First-principles data

PBEsol gives Co7Ag (P1, triclinic) a lattice constant a of 2.522 Å, a b-axis lattice constant of 4.364 Å and a unit-cell edge length c of 8.513 Å.

r2SCAN gives CaGa2Sn (P4/mmm, tetragonal) a lattice constant a of 4.504 Å, a unit-cell edge length c of 4.381 Å, a theoretical density of 5.573 g cm⁻³, an average nearest-neighbour interatomic distance of 3.142 Å and an average distance d_avg from Sn to the 12 nearest atoms of 3.156 Å.

r2SCAN predicts that a substitutional Re impurity at the Mo site in TiWMo2Co12 (P-6m2, hexagonal) (on 1 of 6 sublattice sites) has a lattice constant a of 5.045 Å, a unit-cell edge length c of 8.088 Å, an avg. dopant–NN distance (12 neighbors) of 2.507 Å and an atomic volume change ΔΩ/Ω_0 of -0.150 %.

r2SCAN predicts that YPd9In2 (P4/mmm) has a lattice constant a of 4.043 Å and a unit-cell edge length c of 12.04 Å.

r2SCAN predicts that TiCu3O4 (Cm, monoclinic) has a lattice constant a of 11.72 Å, a b-axis lattice constant of 2.950 Å and a unit-cell edge length c of 7.261 Å.

r2SCAN predicts that a substitutional Zn impurity at the Si site in Mn5Si3-type Y5Si3 (on 1 of 12 sublattice sites) has a lattice constant a of 8.459 Å, a unit-cell edge length c of 6.432 Å, an avg. dopant–NN distance (11 neighbors) of 3.222 Å and an atomic volume change ΔΩ/Ω_0 of 0.629 %.

r2SCAN gives a substitutional In impurity at the Ge site (next to 3 Ge, 5 Mo and 2 Si) in Mo3Ge4Si2 (C2/m, monoclinic) (on 1 of 12 sublattice sites) a lattice constant a of 8.787 Å, a b-axis lattice constant of 3.286 Å, a unit-cell edge length c of 9.903 Å, an avg. dopant–NN distance (10 neighbors) of 2.770 Å and an atomic volume change ΔΩ/Ω_0 of 1.758 %.

r2SCAN gives Sb substituting for Se (site 2 of 3) in Cd5HgSSe5 (R3) (1 in 20) a lattice constant a of 7.516 Å, a unit-cell edge length c of 21.05 Å, an avg. dopant–NN distance (4 neighbors) of 2.800 Å and an atomic volume change ΔΩ/Ω_0 of 0.907 %.

r2SCAN gives Zr3CoGe2 (Pnma, orthorhombic) a lattice constant a of 10.71 Å, a b-axis lattice constant of 3.893 Å, a unit-cell edge length c of 10.54 Å, a theoretical density of 7.218 g cm⁻³, an average nearest-neighbour interatomic distance of 2.525 Å and a minimum atomic pair distance r_min of 2.379 Å.

PBEsol gives Er substituting for Sc in Sc2NbPt9 (P4/mmm) (1 in 4) a lattice constant a of 3.970 Å, a unit-cell edge length c of 11.91 Å, an avg. dopant–NN distance (12 neighbors) of 2.847 Å and an atomic volume change ΔΩ/Ω_0 of 1.259 %.

r2SCAN predicts that a substitutional W impurity at the Sn site in RuSn2 (I4/mcm, tetragonal) (on 1 of 16 sublattice sites) has a lattice constant a of 6.343 Å, a unit-cell edge length c of 5.776 Å, an avg. dopant–NN distance (15 neighbors) of 3.190 Å and an atomic volume change ΔΩ/Ω_0 of -1.102 %.

r2SCAN predicts that a substitutional Mo impurity at the Cr site in V2CrMn (P4/mmm, tetragonal) (on 1 of 8 sublattice sites) has a lattice constant a of 4.084 Å, a unit-cell edge length c of 2.883 Å, an avg. dopant–NN distance (8 neighbors) of 2.537 Å and an atomic volume change ΔΩ/Ω_0 of 1.229 %.

HSE06 predicts that a substitutional Ta impurity at the La site (site 1 of 2) in La2W2O9 (P-1, triclinic) (on 1 of 4 sublattice sites) has a lattice constant a of 7.024 Å, a b-axis lattice constant of 7.548 Å, a unit-cell edge length c of 7.395 Å, an avg. dopant–NN distance (9 neighbors) of 2.388 Å and an atomic volume change ΔΩ/Ω_0 of -0.349 %.

r2SCAN predicts that a substitutional S impurity at the P site in TaRhP (Pnma, orthorhombic) (on 1 of 8 sublattice sites) has a lattice constant a of 6.274 Å, a b-axis lattice constant of 3.752 Å, a unit-cell edge length c of 7.209 Å, an avg. dopant–NN distance (9 neighbors) of 2.596 Å and an atomic volume change ΔΩ/Ω_0 of 0.557 %.

Experimentally, Cu2ZnSnS4 (I-42m) has a = 5.434, c = 10.856 Å (single crystal, single-crystal diffraction). PBEsol gives Cu2ZnSnS4 (I-42m) a lattice constant a of 5.379 Å and a unit-cell edge length c of 10.75 Å.

r2SCAN predicts that a substitutional Cd impurity at the Zn site in CaZnAl (C2/m, monoclinic) (on 1 of 12 sublattice sites) has a lattice constant a of 9.626 Å, a b-axis lattice constant of 5.580 Å, a unit-cell edge length c of 5.608 Å, an avg. dopant–NN distance (6 neighbors) of 2.860 Å and an atomic volume change ΔΩ/Ω_0 of 1.125 %.

r2SCAN predicts that a substitutional Nb impurity at the Ti site (site 3 of 4) in Ti4ZnGa11 (P4mm, tetragonal) (x_Nb = 25%) has a lattice constant a of 3.834 Å, a unit-cell edge length c of 16.74 Å, an avg. dopant–NN distance (12 neighbors) of 2.784 Å and an atomic volume change ΔΩ/Ω_0 of 0.508 %.

r2SCAN predicts that a substitutional Zn impurity at the Mg site (next to 3 Mg, 1 Pd and 3 Rh) in Mg6Rh2Pd (P-3m1, trigonal) (on 1 of 24 sublattice sites) has a lattice constant a of 4.512 Å, a unit-cell edge length c of 8.459 Å, an avg. dopant–NN distance (7 neighbors) of 2.643 Å and an atomic volume change ΔΩ/Ω_0 of -0.858 %.

PBEsol predicts that Zn substituting for Cu in Ba2CuBiO6 (I4/mmm) (1 in 4) has a lattice constant a of 5.792 Å, a unit-cell edge length c of 8.219 Å, an avg. dopant–NN distance (6 neighbors) of 2.028 Å and an atomic volume change ΔΩ/Ω_0 of 0.433 %.

r2SCAN predicts that Y2Pd6B (Fm-3m, cubic) has a lattice constant a of 8.353 Å.

r2SCAN predicts that Sc5GeS5 (C2/m, monoclinic) has a lattice constant a of 11.77 Å, a b-axis lattice constant of 5.259 Å, a unit-cell edge length c of 7.435 Å, a theoretical density of 3.480 g cm⁻³, an average nearest-neighbour interatomic distance of 2.597 Å and a lattice parameter β (conventional cell) of 108.4 °.

r2SCAN gives Zr2Ga (P63/mmc, hexagonal) a lattice constant a of 4.858 Å, a unit-cell edge length c of 5.857 Å, a theoretical density of 6.995 g cm⁻³, an average nearest-neighbour interatomic distance of 2.846 Å and a minimum atomic pair distance r_min of 2.805 Å.

r2SCAN gives a substitutional Cu impurity at the Rh site (next to 7 Mg, 6 Rh and 1 V) in Mg3VRh4 (R-3m, rhombohedral) (on 1 of 16 sublattice sites) a lattice constant a of 4.333 Å, a unit-cell edge length c of 21.11 Å, an avg. dopant–NN distance (14 neighbors) of 2.847 Å and an atomic volume change ΔΩ/Ω_0 of 0.033 %.

In experiments on LiP (P21/c), a = 5.582, b = 4.94, c = 10.255 Å (on the paper's own axes). r2SCAN gives lithium monophosphide (P21/c, monoclinic) a lattice constant a of 5.599 Å, a b-axis lattice constant of 4.948 Å and a unit-cell edge length c of 10.24 Å.